IrGe (space group Pnma), +1% biaxial strain in the (001) plane by TPSS → DOS within ~0.2 eV of EF 0.531 states/eV per atom, total energy per atom referenced to zero strain 2.499 meV per atom, mean biaxial stress (tension positive) 2.502 GPa
Al1 B1 N1 P1 (space group #187), -2.4% biaxial strain in the (0001) plane by PET-OMat-S+D3(BJ) (machine-learned potential) → volume 13.6 Å³ per atom
Al1 As5 In4 (space group #160) by DFT (PBEsol) (remark: doubtful: it includes the strain energy of another functional's geometry) → heat of formation -0.22 eV/atom
Ag1 La1 O2 (space group #166) by DFT (PBEsol) → static k value 11.8
SiBr4 (space group P-43m) by DFT-LDA → volume 31.1 Å³ per atom [lab value: SiBr4 (P21/c): volume = 33.91 Å³/atom (147 K, diffraction)]
Ag3 As1 Cu3 N1 (space group #47) by DFT (PBE) → lattice constant a 4.655 Å, length of lattice vector b 4.802 Å, c-axis length 8.225 Å, mass density 5.447 g cm⁻³, average nearest-neighbor distance 2.149 Å
Hf1 S1 Se1, two-dimensional structure by r2SCAN meta-GGA → E_vac − E_CBM 4.98 eV
C2 Ge2 Si3 Sn1 (space group #38) by DFT (PBEsol) → heat of formation 0.38 eV/atom
C2 Si1 Zr1 (space group #186) by SevenNet-l3i5+D3(BJ) (machine-learned potential) → heat of formation 0.08 eV/atom
F1 P1 Sn1 Zn1 (space group #123) by DFT (PBEsol) → DOS within ~0.2 eV of EF 0.358 states/eV per atom, arithmetic mean of the Voigt and Reuss shear moduli 26.24 GPa, polycrystalline Young's modulus (Hill) 69.96 GPa, C11 82.61 GPa, C12 56.43 GPa, C13 40.49 GPa
Ge1 Nb1 O8 Zr2 (space group #115) by MACE-MPA-0 (machine-learned potential) → volume 11.3 Å³ per atom
C15 MgCu₂, at 20 GPa by RPBE → lowest zone-center optical phonon frequency (negative if imaginary) 115.6 cm⁻¹